crystal  symmetry  functional  result  observed
Ag<sub>3</sub>SCl  R3  PBEsol  shear modulus (Hill average) 13.97 GPa; Young's modulus (Hill average) 38.87 GPa; elastic constant C11 88.54 GPa; elastic constant C12 60.25 GPa; elastic constant C13 45.03 GPa  -
rutile HfO2  P42/mnm  PBEsol  shear modulus (Hill average) 106.6 GPa; Young's modulus (Hill average) 276.9 GPa; energy relative to the fluorite structure -13.00 meV/atom; Poisson's ratio (Hill average) 0.298  HfO2 (P21/c): shear modulus = 109.2 GPa (powder, sonic resonance at room temperature), Young's modulus = 283.6 GPa (powder, sonic resonance at room temperature); HfO2 (phase not stated): Poisson's ratio = 0.2
NiBi<sub>2</sub>SnO<sub>6</sub>  R3  SevenNet-0 (machine-learned potential)  shear modulus (Hill average) 38.85 GPa; Young's modulus (Hill average) 101.1 GPa; elastic constant C11 165.8 GPa; elastic constant C12 95.67 GPa; elastic constant C13 44.62 GPa; elastic constant C33 105.3 GPa  -
YAg2Al3  P6/mmm  PET-OMat-S (machine-learned potential)  shear modulus (Hill average) 38.49 GPa; Young's modulus (Hill average) 100.5 GPa; elastic constant C11 126.7 GPa; elastic constant C12 65.57 GPa; elastic constant C13 59.71 GPa; elastic constant C33 157.8 GPa  -
TaW<sub>5</sub>  Cmmm  SevenNet-l3i5 (machine-learned potential)  shear modulus (Hill average) 84.39 GPa; Young's modulus (Hill average) 231.8 GPa  -
HfTa<sub>2</sub>Fe  P4/mmm  PET-OMat-S (machine-learned potential)  shear modulus (Hill average) 51.82 GPa; Young's modulus (Hill average) 140.4 GPa; elastic constant C11 264.1 GPa; elastic constant C12 122.9 GPa; elastic constant C13 128.1 GPa; elastic constant C33 186.5 GPa  -
boron nitride  F-43m  LDA  shear modulus (Hill average) 405.2 GPa; Young's modulus (Hill average) 905.3 GPa; elastic constant C11 820.6 GPa; elastic constant C12 180.7 GPa; elastic constant C44 474.7 GPa  shear modulus = 409 GPa (cubic), Young's modulus = 890 GPa (cubic), C11 = 820 GPa (cubic, 298 K), C12 = 190 GPa, C44 = 480 GPa (cubic)
cubic cadmium telluride  -  PET-OMAD-S (machine-learned potential)  shear modulus (Hill average) 13.32 GPa; Young's modulus (Hill average) 36.04 GPa; elastic constant C11 51.13 GPa; elastic constant C12 35.42 GPa; elastic constant C44 18.98 GPa; Poisson's ratio (Hill average) 0.352  shear modulus = 14.2 GPa, Young's modulus = 38.4 GPa, C11 = 53.3 GPa (single crystal, 293 K, ultrasonic), C12 = 36.5 GPa (cubic, single crystal, 300 K, ultrasonic or resonance frequency), C44 = 20.4 GPa (cubic), Poisson's ratio = 0.41 (zincblende)
MgZn<sub>5</sub>O<sub>6</sub>  R3  rigid-ion Morse (force field)  shear modulus (Hill average) 37.43 GPa; Young's modulus (Hill average) 103.4 GPa; elastic constant C11 205.3 GPa; elastic constant C12 135.5 GPa; elastic constant C13 117.7 GPa; elastic constant C33 166.4 GPa  -
ordered GaP<sub>0.75</sub>As<sub>0.25</sub>  Cm  GFN1-xTB (tight binding)  shear modulus (Hill average) 35.87 GPa; Young's modulus (Hill average) 91.15 GPa; Poisson's ratio (Hill average) 0.271; Vickers hardness (empirical estimate) 5.416 GPa; longitudinal speed of sound in a polycrystal 5.298 km/s; transverse speed of sound in a polycrystal 2.971 km/s  -
ZB gallium arsenide  -  bond-order (force field)  shear modulus (Hill average) 40.84 GPa; Young's modulus (Hill average) 103.7 GPa; elastic constant C11 118.2 GPa; elastic constant C12 53.74 GPa; elastic constant C44 47.84 GPa; Poisson's ratio (Hill average) 0.270  shear modulus = 46.6 GPa, Young's modulus = 119 GPa (single crystal), C11 = 118.8 GPa (single crystal, 298 K, adiabatic), C12 = 53.72 GPa (single crystal, 300 K), C44 = 59 GPa (cubic, single crystal, 298 K, adiabatic), Poisson's ratio = 0.29 (sphalerite)
Mg3GaN  Pm-3m  SevenNet-0 (machine-learned potential)  shear modulus (Hill average) 20.03 GPa; Young's modulus (Hill average) 53.65 GPa; elastic constant C11 70.97 GPa; elastic constant C12 47.97 GPa; elastic constant C44 29.04 GPa; Poisson's ratio (Hill average) 0.339  -